{"compound": "trigonal Ca10(O2)(PO4)6", "space_group": "P-3, no. 147", "method": "DFT-r2SCAN", "rms atomic displacement of calcium per Cartesian direction at 0 K [Å]": 0.049, "rms atomic displacement of phosphorus per Cartesian direction at 0 K [Å]": 0.040, "rms atomic displacement of oxygen per Cartesian direction at 0 K [Å]": 0.061}
{"compound": "W2SeS3", "space_group": "P-6m2", "method": "r²SCAN+rVV10", "specific heat capacity at 300 K [J/(g K)]": 0.239}
{"compound": "hilgenstockite (tetracalcium phosphate)", "method": "DFT-r2SCAN", "elastic constant C11 [GPa]": 169, "elastic constant C12 [GPa]": 53.8, "elastic constant C13 [GPa]": 56.5, "elastic constant C22 [GPa]": 141, "elastic constant C23 [GPa]": 42.4, "elastic constant C33 [GPa]": 155}
{"compound": "orthorhombic Ag2GeS3", "space_group": "Cmc21, no. 36", "method": "DFT-r2SCAN", "percent a-axis strain at 1% volumetric strain": 0.54, "axial strain ε_b (%) at a volume strain of 1%": 0.18, "percentage change in lattice constant c for a volume change of 1%": 0.28}
{"compound": "trigonal KFeMo2O8", "space_group": "P-3m1, no. 164", "method": "r²SCAN+U", "remark": "without LO-TO splitting", "highest optical phonon frequency at Γ [cm⁻¹]": 984}
{"compound": "rhombohedral Ag7Zr6F31", "space_group": "R-3, no. 148", "method": "DFT-r2SCAN", "remark": "has imaginary modes; without LO-TO splitting", "highest optical phonon frequency at Γ [cm⁻¹]": 577}
{"compound": "Ni3Sn-type Ti3In", "method": "DFT-r2SCAN", "rms atomic displacement of titanium per Cartesian direction at 298 K [Å]": 0.078, "rms atomic displacement of indium per Cartesian direction at 298 K [Å]": 0.071}
{"compound": "CrSnRuO6", "space_group": "P42nm", "method": "DFT-HSE06", "clamped-ion dielectric permittivity ε(∞)": 6.80, "real part of the refractive index": 2.61, "birefringence δ": 0.210, "sub-bandgap reflectance": 0.199, "α_el [Å³ per formula unit]": 15.4}
{"compound": "monoclinic Ba4Co6F19", "space_group": "C2, no. 5", "system": "evaluated at temperature T = 300 K", "method": "r²SCAN+U", "wavenumber below which modes carry 50% of the heat in a polycrystal with 100 nm grains [cm⁻¹]": 47, "wavenumber below which modes carry 90% of the heat in a polycrystal with 100 nm grains [cm⁻¹]": 102}
{"compound": "orthorhombic K2CuVS4", "space_group": "Fddd, no. 70", "method": "r²SCAN+SOC", "remark": "The undoped crystal's own electrons and holes change the coefficient by 10 μV/K or more up to 10¹⁸ per cm³ at 900 K, and the second set's often at heavier doping and lower temperature too. Those values hang on the gap, and on giving electrons and holes the same relaxation time. r2SCAN usually makes a gap too narrow. HSE06 gives these bands a gap of 2.29 eV", "intrinsic carrier density at 900 K [cm^-3]": 1.3e+17}
{"compound": "SrWON2", "space_group": "Pca21", "method": "DFT-r2SCAN", "static k value": 38.2}
{"compound": "tetragonal YB2C2", "space_group": "P4/mbm, no. 127", "method": "DFT-r2SCAN", "electron-phonon interaction constant λ_el-ph": 0.50, "relative contribution of the three lowest phonon branches to λ [%]": 11, "T_c [K]": 2.7, "anisotropic superconducting transition temperature [K]": 2.8, "McMillan T_c [K]": 3.2, "T_c^AD [K]": 3.3, "measured": "electron–phonon coupling constant = 0.4 (polycrystal, by McMillan's formula, McMillan formula with Tc = 1.0 K), superconducting temperature = 1 K (by heat capacity, on a textured polycrystal)"}
{"compound": "cubic Ba2MnUO6", "space_group": "Fm-3m, no. 225", "method": "r²SCAN+U", "V/N [Å³ per atom]": 15.3}
{"compound": "SrSnP", "space_group": "P4/nmm", "method": "PBEsol+SOC", "phonon energy at 50% accumulation of the 77 K electrical resistivity [meV]": 8.7}
{"compound": "monoclinic Y4MnS7", "space_group": "Cm, no. 8", "method": "DFT-r2SCAN", "spontaneous polarization [μC/cm2]": 26.0, "upper limit of the energy barrier to polarisation reversal [meV atom⁻¹]": 25.5, "upper bound on the polar well depth [meV atom⁻¹]": 10.3, "upper limit of the intrinsic coercive field [MV/cm]": 27.7, "energy of the nonpolar reference structure relative to the polar phase [meV atom⁻¹]": 10.3}
{"compound": "tetragonal Cu2ZnTiS4", "space_group": "I-42m, no. 121", "method": "r²SCAN+SOC", "remark": "The undoped crystal's own electrons and holes change the coefficient by 10 μV/K or more up to 10¹⁸ per cm³ at 600 K and up to 10¹⁹ at 900 K, and the second set's often at heavier doping and lower temperature too. Those values, of which some even have their sign reversed, hang on the gap, and on giving electrons and holes the same relaxation time. r2SCAN usually makes a gap too narrow. HSE06 gives these bands a gap of 1.64 eV", "intrinsic S_aa(600 K) [uV/K]": -221, "intrinsic S_aa(900 K) [uV/K]": -170, "Seebeck coefficient S_c of the undoped material at 600 K [uV/K]": -46, "Seebeck coefficient S_c of the undoped material at 900 K [uV/K]": 5}